## WSiC2 [P3m1]
PET-OMat-S (machine-learned potential) results
incompressibility: 220 GPa

## Ge18PbSi [Pm, no. 6]
PET-MAD-S 1.6 (machine-learned potential) results
incompressibility: 59 GPa

## Fe4Ni [C2/m, no. 12]
MACE-MPA-0 (machine-learned potential) results
incompressibility: 182 GPa
expt.: Fe0.8Ni0.2 (alloy, ε (hcp), P63/mmc): bulk modulus 171.8 GPa (high-pressure phase, extrapolated to zero pressure, diamond-anvil XRD)

## Co2Cu [P2/m, no. 10]
MEAM (force field) results
incompressibility: 187 GPa

## Ga3AsP2O12 [C2]
PBEsol results
incompressibility: 36 GPa

## La3Rh3SnSb2 [Amm2]
MACE-MPA-0 (machine-learned potential) results
incompressibility: 91 GPa

## Ga2Al4P2Sb3As [P1]
MACE-MPA-0+D3(BJ) (machine-learned potential) results
incompressibility: 74 GPa

## CoFeNi [I4mm, no. 107]
PET-OMat-S (machine-learned potential) results
incompressibility: 170 GPa
expt.: CoFeNi (alloy, Fm-3m): bulk modulus 177 GPa (from single-crystal sound velocities)

## Bi2Cl8Hg3S2 [C2/m, no. 12]
r2SCAN+D3(BJ) results
incompressibility: 31 GPa

## NbSSe7TaW2 [Pm, no. 6]
GFN1-xTB (tight binding) results
incompressibility: 55 GPa

## Cl8HfZr [P2, no. 3]
PBE+D3(BJ) results
incompressibility: 12 GPa

## Bi2Fe2Rb [I4/mmm, no. 139]
PBEsol results
incompressibility: 44 GPa

## ZrTiNi8As4 [Cmmm]
PET-OMat-S (machine-learned potential) results
incompressibility: 170 GPa

## MgO4Zn3 [P-43m, no. 215]
PBEsol+D3(BJ) results
incompressibility: 133 GPa

## O7Sc2SiTi [Cm, no. 8]
SevenNet-0 (machine-learned potential) results
incompressibility: 134 GPa

## BiK2O6Sb [R3, no. 146]
PBEsol+D3 results
incompressibility: 64 GPa

## Na3AsSe4 [P-421c]
PBE results
incompressibility: 19 GPa

## B4Fe5Ni3 [Pm, no. 6]
SevenNet-l3i5 (machine-learned potential) results
incompressibility: 202 GPa

## Cd6S2SeTe3 [Cm, no. 8]
PET-OMat-S (machine-learned potential) results
incompressibility: 41 GPa

## Co6Fe2Ni6PdPt [I4mm, no. 107]
EAM (force field) results
incompressibility: 175 GPa

## Ga4N6ScY [Cm, no. 8]
PBE results
incompressibility: 151 GPa

## Cu2LiNaSe2 [P4mm, no. 99]
PET-OMAD-S (machine-learned potential) results
incompressibility: 34 GPa

## CaCdF4 [Pmmn, no. 59]
PBEsol+D3 results
incompressibility: 95 GPa

## AuIn2Ni2 [P3m1, no. 156]
PBEsol results
incompressibility: 128 GPa

## AlGa3In2N6 [P31m, no. 157]
PBEsol results
incompressibility: 170 GPa

## CdHg4Se4Te [Imm2, no. 44]
Stillinger-Weber (force field) results
incompressibility: 49 GPa

## GeHfO8Si2 [P-1, no. 2]
SevenNet-0 (machine-learned potential) results
incompressibility: 232 GPa

## L12 AuPd3
PET-OMAD-S (machine-learned potential) results
incompressibility: 173 GPa

## Ge3SiSn2 [Cm, no. 8]
SevenNet-l3i5 (machine-learned potential) results
incompressibility: 58 GPa

## rhombohedral sodium niobate [R3c, no. 161]
MACE-MPA-0 (machine-learned potential) results
incompressibility: 97 GPa
expt.: NaNbO3 (Pbcm): bulk modulus 157.5 GPa (298 K)

## Co2FeMn [Imm2, no. 44]
MACE-MPA-0 (machine-learned potential) results
incompressibility: 143 GPa

## rhombohedral bismuth selenide [R-3m, no. 166]
PBE+D3(BJ) results
incompressibility: 40 GPa
expt.: bulk modulus 32.9 GPa (powder, equation-of-state fit)